Relaxed structures from a DFT study of HfS2 (P-3m1) with Ta on 11.1% of the Hf sites (1.7×10²¹ cm⁻³); bulk layered crystal, periodic array of neutral dopants, at the undoped r2SCAN+rVV10 lattice

They can include metastable forms, forms that only their symmetry keeps from distorting, and reference structures, such as a clean host or a free molecule. Many lattices were held, and may come from another functional.

A doped cell (Hf8TaS18, net moment 0.8 μB), relaxed in r2SCAN+rVV10 on the undoped crystal's lattice:
{"group": "C2/m", "cell": {"a": 13.336, "b": 10.891, "c": 8.609, "beta": 104.95}, "sites": [["Hf", "4g", 0, 0.3324, 0], ["Hf", "4i", 0.1665, 0.5, 0.3333], ["Hf", "8j", 0.1663, 0.1662, 0.3324], ["S", "4i", 0.0269, 0, 0.2971], ["S", "4i", 0.1365, 0.5, 0.03], ["S", "4i", 0.1971, 0.5, 0.6382], ["S", "8j", 0.0295, 0.3325, 0.3029], ["S", "8j", 0.1351, 0.1619, 0.0267], ["S", "8j", 0.1967, 0.1668, 0.6364], ["Ta", "2a", 0, 0, 0]]}
